Calculated properties

We ran r2SCAN on GeSi$_{2}$O$_{6}$ in C2 and found that its theoretical maximum bandgap in the neighbourhood of the Fermi energy is 5.580 eV and its theoretical HOMO-LUMO gap is 5.580 eV.

We ran PBEsol on the neutral Al self-interstitial (Al$_{\mathrm{i}}$) in InAlSb$_{2}$ in P$\bar{4}$m2 (32 atoms per supercell, pure elements as reference) (remark: doubtful) and found that its E$_{form}$ is 1.71 eV.

We ran PBEsol on the (100) facet of RuCoGeSi in P2$_{1}$ (13.9-Å-thick slab) and found that its surface energy γ is 2.20 J/m2.

We ran PBE on a neutral P-site vacancy (V$_{\mathrm{P}}$) (next to 1 Al, 1 Ga and 2 In) in InGaAlP$_{3}$ in Cm (simulation box of 36 atoms) and found that its mean outward displacement of first-shell atoms from the defect site is -0.166 Å and its largest atomic shift in the host crystal is 0.442 Å.

When the (010) surface of In2GaAlP4 in Cm (6.0 Å film) is calculated with r2SCAN, the ionization potential (IP) is 5.63 eV.

We ran LAK on Sn substituting for Pb in galena (PbS) in Fm-3m (1 in 16) (remark: doubtful: it includes the strain energy of another functional's geometry) and found that its substitutional energy is 0.89 eV.

In the lab, NbCo2 (MgCu2 type, Fd-3m) shows a band gap of 0 eV (a metal, no gap). When NbCo$_{2}$ in I4$_{1}$/amd is calculated with PBE, the theoretical electronic band gap is 0.00 eV.

Measurements on Sn3N4 (Fd-3m) find an ionisation energy of 5.9 eV (film). We ran PBEsol on the (0001) facet of β-Sn$_{3}$N$_{4}$ in P6$_{3}$/m (5.2-Å-thick slab) and found that its ionization potential (IP) is 5.67 eV.

We ran vdW-DF-cx on a neutral Sc-site vacancy (V$_{\mathrm{Sc}}$) (site 4 of 4) in Sc$_{7}$InN$_{8}$ in C2/m (simulation box of 32 atoms) and found that its theoretical maximum bandgap in the neighbourhood of the Fermi energy is 0.847 eV and its theoretical HOMO-LUMO gap is 0.000 eV.

When the (11-20) surface of NiCuAl3 in P3m1 (8.1 Å film) is calculated with LDA, the work function is 4.85 eV.

We ran PBE+D3(BJ) on a 2D sheet of ZnPS$_{3}$ in C2/m (layer count 2) and found that its CBM depth below vacuum is 3.82 eV.

When the (010) facet of CoFe in Cmmm (6.1-Å-thick slab) is calculated with PBE, the N(E) within ~0.2 eV of E$_{F}$ is 0.829 states/eV per atom, the spin polarisation near the Fermi level is -67.60 % and the maximum spin magnetic moment on a single atom is 2.822 Bohr magnetons.

When ZrH2 (I4/mmm) is measured, a = 3.522, c = 4.449 Å (body-centred tetragonal, powder, X-ray diffraction). We ran r2SCAN on tetragonal ZrH$_{2}$ and found that its cell length a is 3.529 Å and its c-axis lattice parameter is 4.411 Å.

When the (11-20) surface of TiSiC2 in P3m1 (8.1 Å film) is calculated with r2SCAN, the ionization potential (IP) is 4.44 eV.

When CoRhCu2Al8 in P422 is calculated with PET-OMat-S (machine-learned potential), the volume is 14.8 A^3/atom.

We ran MACE-MPA-0 (machine-learned potential) on ZrSnGe$_{2}$O$_{8}$ in C222 and found that its transverse sound velocity v$_{t}$ of the polycrystalline aggregate is 3.244 km/s and its Debye temperature (elastic) is 463.3 K.

When N replacing O (N$_{\mathrm{O}}$) (next to 1 Ga and 3 Mg) in AlGaMgO$_{4}$ in R3m (with 25% nitrogen) is calculated with WC, the net magnetic moment of the simulation cell (spin only) is 1 Bohr magnetons and the maximum spin magnetic moment on a single atom is 0.733 Bohr magnetons.

We ran PBEsol on Cd3SeS2 in Imm2 (remark: doubtful: it relaxed to a cell whose proportions differ from the given one's by over 8%) and found that its theoretical maximum bandgap in the neighbourhood of the Fermi energy is 0.767 eV and its theoretical HOMO-LUMO gap is 0.767 eV.

We ran HSE06@PBE on the (110) facet of GeSiC$_{2}$ in I$\bar{4}$2d (7.9 Å film with H-terminated surfaces) and found that its ionization potential (IP) is 5.42 eV.

We ran LDA on the (100) facet of TiBrCl in P4/nmm (4.6-Å-thick slab) and found that its work function is 3.60 eV.

We ran PBEsol on the (010) surface of HfZrSe4 in P21/m (7.9 Å film) and found that its CBM depth below vacuum is 4.34 eV.

When Al$_{5}$Sb$_{2}$As$_{3}$ in Cm is calculated with PW91, the theoretical electronic band gap is 1.00 eV.

We ran r2SCAN on a neutral Si-on-Ge antisite (site 1 of 2) in Ge3SiO8 in C2 (24-atom cell, from the pure elements) (remark: doubtful) and found that its E$_{form}$ is -3.81 eV.

We ran HSE06@PBE on the (11$\bar{2}$0) facet of CsLuS$_{2}$ in R$\bar{3}$m (8.1-Å-thick slab) and found that its theoretical electronic band gap is 3.44 eV.